First-principles data

orthorhombic UB$_2$C [Pmma, orthorhombic] was studied in r²SCAN+D4, where its ΔH$_f$ equals -0.46 eV atom⁻¹.

Within PBEsol, the point defect V$_\text{Cu}$ (q = 0) in rhombohedral MgSc$_4$Ir$_2$Cu [R-3m, rhombohedral] (32-atom cell, chemical potentials of the pure elements) is found to have a formation enthalpy of 0.54 eV.

The point defect P$_\text{O}$ (site 2 of 3) in orthorhombic LaBiAl$_2$O$_6$ [Imm2, orthorhombic] (x_P = 16.7%) was studied in WC, where its computed widest DOS gap near the Fermi level E$_F$ equals 1.016 eV and its computed energy of the lowest unoccupied state relative to the highest occupied state equals 0.000 eV.

A (10-11)-oriented surface of karelianite (vanadium(III) oxide) (t$_{film}$ = 7.9 Å) was studied in r2SCAN (remark: doubtful: the cells may be in different spin or electronic states, so their differences needn't come from the stated change), where its net magnetization equals 0.33 Bohr magnetons per atom.

The point defect O$_\text{N}$ (site 2 of 4) in tetragonal Ti$_4$Hf$_3$C$_3$N$_4$ [I4mm, tetragonal] (x_O = 12.5%) was studied in HSE06, where its average DOS within approximately ±0.4 eV of the Fermi level equals 0.249 states/eV per atom.

A (001)-oriented surface of monoclinic CaBi$_2$O$_4$ [C2/m, monoclinic] (t$_{film}$ = 6.1 Å) was studied in HSE06, where its avg. NN distance r$_{NN}$ equals 2.145 Å, its film thickness t from the outermost nuclear positions equals 3.929 Å and its closest atom–atom distance equals 2.088 Å.

Within PBEsol, a (101)-oriented surface of tetragonal triuranium silicide [I4/mcm, tetragonal] (t$_{film}$ = 9.7 Å) is found to have a specific surface energy of 1.93 J m-2.

A (11-20)-oriented surface of trigonal HfZr$_3$Sb$_2$P$_2$ [P3m1, trigonal] (t$_{film}$ = 7.6 Å) was studied in AM05 (remark: doubtful: it includes the strain energy of another functional's geometry), where its specific surface energy equals 1.73 J m-2.

Within r²SCAN+D3(BJ)+SOC, the point defect Sr$_\text{Rb}$ in tetragonal RbF$_2$ [I4/mmm, tetragonal] (1-in-8 replacement) is found to have an average DOS within approximately ±0.4 eV of the Fermi level of 0.864 states/eV per atom.

Within LDA, rhombohedral HfGe$_5$N$_8$ [R-3m, rhombohedral] is found to have a computed widest DOS gap near the Fermi level E$_F$ of 0.936 eV and a computed energy of the lowest unoccupied state relative to the highest occupied state of 0.936 eV.

The point defect Ga$_\text{Si}$ in tetragonal Y$_2$RuFeSi$_2$ [P-4m2, tetragonal] (1-in-8 replacement) was studied in r²SCAN+SOC (remark: doubtful: it includes the strain energy of another functional's geometry), where its substitution energy equals 0.92 eV.

Within PBEsol, orthorhombic B$_3$AlNAs$_3$ [Amm2, orthorhombic] is found to have a Debye temperature Θ$_D$ from the average sound velocity of 646.6 K.

Within MS0, a (100) film of V$_2$Al$_3$ (~9 Å thick ({310} of the parent cubic lattice)) is found to have an average DOS within approximately ±0.2 eV of the Fermi level of 0.686 states/eV per atom.

A (100)-oriented surface of monoclinic CrRu$_2$ [C2/m, monoclinic] (t$_{film}$ = 18.5 Å) was studied in r²SCAN+rVV10, where its average DOS within approximately ±0.2 eV of the Fermi level equals 0.998 states/eV per atom.

Within r2SCAN, cubic Sc$_2$ZnGa [Fm-3m, cubic] is found to have a unit-cell edge length a of 6.661 Å, a volumetric mass density of 5.057 g/cm³, an avg. NN distance r$_{NN}$ of 2.884 Å and a closest atom–atom distance of 2.884 Å.

CoCuInSb [Pmn21] was studied in PBEsol+DMFT, where its largest persistent d-electron local moment in the paramagnet equals 0.300 Bohr magnetons, its largest equal-time local magnetic moment of any d shell equals 1.407 Bohr magnetons and its quasiparticle mass enhancement equals 1.457.

The point defect Te$_\text{Pt}$ (q = 0) (next to 4 Se and 2 Te) in a sheet of Pt$_3$TaTeSe$_7$ (36 atoms/cell) was studied in HSE06, where its average DOS within approximately ±0.4 eV of the Fermi level equals 0.201 states/eV per atom.

Within PBEsol, the (110) surface of Ti2V2GaS8 [Imm2] (4.8 Å film) is found to have a net magnetization of 0.05 Bohr magnetons per atom.

The point defect V$_\text{Cu}$ (q = 0) in hexagonal NbPtCu [P-6m2, hexagonal] (36-atom cell, chemical potentials of the pure elements) was studied in HSE06 (remark: doubtful: it includes the strain energy of another functional's geometry), where its formation enthalpy equals 1.22 eV.

Within LDA, a neutral Sc vacancy (next to 10 Al, 2 Sc and 2 Zn) in Sc2ZnAl3 [Pmm2] (36-atom cell) is found to have an average DOS within approximately ±0.4 eV of the Fermi level of 0.545 states/eV per atom.

A sheet of rhombohedral ZnS$_2$C$_2$O$_6$F$_6$ [R-3, rhombohedral] (2L) was studied in LDA, where its ionisation energy equals 8.10 eV.

Within EAM (force field), tetragonal Au$_4$Al$_3$ [I4/mmm, tetragonal] (remark: doubtful: it relaxed to a cell whose proportions differ from the given one's by over 8%) is found to have a cell volume per atom of 17.5 A^3/atom.

Within PBEsol+DMFT, trigonal SrNi$_2$F$_6$ [P-31m, trigonal] is found to have a largest persistent d-electron local moment in the paramagnet of 1.933 Bohr magnetons and a largest equal-time local magnetic moment of any d shell of 1.949 Bohr magnetons.

orthorhombic Ti$_5$VGa$_6$ [Immm, orthorhombic] was studied in BEEF-vdW (remark: doubtful: it includes the strain energy of another functional's geometry), where its ΔH$_f$ equals -0.40 eV atom⁻¹.

A (010)-oriented surface of monoclinic CoRhAs$_2$ [P2$_1$/m, monoclinic] (t$_{film}$ = 3.5 Å) was studied in WC (remark: doubtful), where its average DOS within approximately ±0.2 eV of the Fermi level equals 0.636 states/eV per atom.

Within r2SCAN, a (110)-oriented surface of cubic ZrAuZn$_2$ [Fm-3m, cubic] (t$_{film}$ = 4.5 Å) is found to have a computed bandgap energy of 0.00 eV.

Within PBEsol, orthorhombic Co$_3$IrAl$_4$ [Pmmm, orthorhombic] is found to have a Debye temperature Θ$_D$ from the average sound velocity of 552.0 K.

Within r2SCAN, a neutral Pt vacancy (4-fold site) in BaPt2As2 [I4/mmm] (30-atom cell) is found to have an average outward relaxation of the first-neighbor shell around the defect of 0.216 Å and a maximum atomic displacement in the host lattice of 0.278 Å.

chalcopyrite CuGaSe2 [I-42d] was studied in r2SCAN, where its cell volume per atom equals 21.8 A^3/atom. In experiments on it, the volume is 21.76 Å³/atom (293 K, diffraction).

A (100)-oriented surface of tetragonal CaCo$_2$As$_2$ [P4/nmm, tetragonal] (t$_{film}$ = 8.1 Å) was studied in PBEsol, where its specific surface energy equals 1.10 J m-2.

Within PBEsol+U, cubic Np$_4$SO$_3$ [Pm-3m, cubic] is found to have a maximum spin magnetic moment on a single atom of 3.403 Bohr magnetons.

The point defect Ti$_\text{Hf}$ (q = 0) in tetragonal HfTiRh$_6$ [P4/mmm, tetragonal] (32-atom cell, chemical potentials of the pure elements) was studied in r²SCAN+rVV10+SOC, where its formation enthalpy equals 0.45 eV.